{"compound": "HfCuSi", "space_group": "Pnma", "method": "rSCAN", "remark": "doubtful: it includes the strain energy of another functional's geometry", "formation energy per atom [eV atom⁻¹]": -0.64}
{"compound": "Cu2In", "space_group": "Pnma", "method": "PET-OMat-S (machine-learned potential)", "formation energy per atom [eV atom⁻¹]": 0.06, "expt.": "Cu2In (η, P63/mmc): formation enthalpy -24 kJ/mol, or -0.0829 eV/atom"}
{"compound": "Cu₂CoAl₄", "space_group": "P4/mmm", "method": "r²SCAN", "formation energy per atom [eV atom⁻¹]": -0.28}
{"compound": "SnTiVN₄", "space_group": "Cmc2₁", "method": "GGA-PBEsol", "formation energy per atom [eV atom⁻¹]": -0.64}
{"compound": "HgZn₄SeTe₄", "space_group": "Cm", "method": "HSE", "formation energy per atom [eV atom⁻¹]": -0.57}
{"compound": "WTiO₄", "space_group": "Pnna", "method": "r²SCAN", "remark": "doubtful: it includes the strain energy of another functional's geometry", "formation energy per atom [eV atom⁻¹]": -2.49}
{"compound": "Sc₄NbP₅", "space_group": "Immm", "method": "r²SCAN", "formation energy per atom [eV atom⁻¹]": -1.51}
{"compound": "W₂Mo₂Se₃Te₅", "space_group": "P3m1", "method": "r²SCAN+rVV10", "remark": "doubtful: it includes the strain energy of another functional's geometry", "formation energy per atom [eV atom⁻¹]": -0.34}
{"compound": "ZrHfO₄", "space_group": "Pmmm", "method": "GGA-PBEsol", "formation energy per atom [eV atom⁻¹]": -3.56}
{"compound": "VCr₄Mo₂", "space_group": "R3̄m", "method": "r²SCAN", "formation energy per atom [eV atom⁻¹]": 0.16}
{"compound": "VBSbO", "space_group": "P4/nmm", "method": "MS2", "remark": "doubtful: it includes the strain energy of another functional's geometry", "formation energy per atom [eV atom⁻¹]": -0.36}
{"compound": "Ca2SF2", "space_group": "P-3m1", "method": "SevenNet-l3i5 (machine-learned potential)", "formation energy per atom [eV atom⁻¹]": -3.21}
{"compound": "ScAs", "space_group": "P6₃/mmc", "method": "OFR2", "formation energy per atom [eV atom⁻¹]": -1.43, "expt.": "ScAs (NaCl type, Fm-3m): formation enthalpy -272.7 kJ/mol (298 K)"}
{"compound": "MgZnHg4S6", "space_group": "Cm", "method": "GGA-PBEsol", "formation energy per atom [eV atom⁻¹]": -0.48}
{"compound": "PdIn", "space_group": "P6/mmm", "method": "GGA-PBEsol", "formation energy per atom [eV atom⁻¹]": -0.50, "expt.": "PdIn (Pm-3m): formation enthalpy -122.8 kJ/mol (powder, 320 K, liquid-tin solution calorimetry)"}
{"compound": "V₂CrN", "space_group": "P6₃/mmc", "method": "GGA-PBEsol", "formation energy per atom [eV atom⁻¹]": -0.57}
{"compound": "Co7Pt", "space_group": "Fmm2", "method": "GGA-PBEsol", "formation energy per atom [eV atom⁻¹]": -0.02}
{"compound": "CsCN", "space_group": "Pmmn", "method": "MACE-MPA-0 (machine-learned potential)", "formation energy per atom [eV atom⁻¹]": -0.34, "expt.": "CsCN (Pm-3m): formation enthalpy -0.418 eV/atom (298.15 K)"}
{"compound": "ZrTe3", "space_group": "P4/nmm", "method": "LDA", "remark": "doubtful: it includes the strain energy of another functional's geometry", "formation energy per atom [eV atom⁻¹]": -0.41}
{"compound": "Bi₂S₂Se", "space_group": "R3̄m", "method": "PET-OMat-S+D3(BJ) (machine-learned potential)", "formation energy per atom [eV atom⁻¹]": -0.42}
{"compound": "RaPb₂P₂", "space_group": "P3̄m1", "method": "GGA-PBEsol", "formation energy per atom [eV atom⁻¹]": -0.29}
{"compound": "W₃Ta₂TiAl₂", "space_group": "Pm", "method": "GGA-PBEsol", "formation energy per atom [eV atom⁻¹]": -0.12}
{"compound": "cubic SrTiO₃", "space_group": "Pm3̄m", "method": "SevenNet-l3i5+D3(BJ) (machine-learned potential)", "formation energy per atom [eV atom⁻¹]": -3.24, "expt.": "formation enthalpy -3.44 eV/atom (perovskite, 298 K)"}
{"compound": "Cs₂N₂F", "space_group": "C2/m", "method": "r²SCAN+rVV10", "formation energy per atom [eV atom⁻¹]": -1.34}
{"compound": "CdCuO₂", "space_group": "I4̄2d", "method": "MACE-MPA-0 (machine-learned potential)", "formation energy per atom [eV atom⁻¹]": -0.80}
{"compound": "Ti₃ZrC₃", "space_group": "Cmcm", "method": "SOGGA", "formation energy per atom [eV atom⁻¹]": -0.80}
{"compound": "Cd₃HgSSe₃", "space_group": "P3m1", "method": "GGA-PBEsol", "formation energy per atom [eV atom⁻¹]": -0.46}
{"compound": "K₂TlNbO₄", "space_group": "I4̄2m", "method": "r²SCAN", "formation energy per atom [eV atom⁻¹]": -2.15}
{"compound": "Ni5Te8", "space_group": "C2/m", "method": "LDA", "remark": "doubtful: it includes the strain energy of another functional's geometry", "formation energy per atom [eV atom⁻¹]": -0.13}
{"compound": "Nb₃AsS₆", "space_group": "P2₁/m", "method": "r²SCAN+D3(BJ)", "remark": "doubtful: it includes the strain energy of another functional's geometry", "formation energy per atom [eV atom⁻¹]": -0.93}
{"compound": "TaTi₇N₄", "space_group": "P3m1", "method": "r²SCAN", "formation energy per atom [eV atom⁻¹]": -1.40}
{"compound": "Ga₃AlSbAs₃", "space_group": "P3m1", "method": "GGA-PBEsol", "formation energy per atom [eV atom⁻¹]": -0.26}